Computed values

PdPbS4 (C2/m, no. 12), on the lattice of PdSnS4
functional: r2SCAN+D3(BJ)
lowest optical-branch frequency at the BZ center (negative for an imaginary mode): 85.40 cm⁻¹

post-perovskite MgGeO3, +1.5% uniaxial strain along [010]
functional: HSE06
computed direct band gap: 4.660 eV
lab value: unstrained MgGeO3 (Pbca): optical gap = 5.68 eV (polycrystal, 295 K, diffuse reflectance)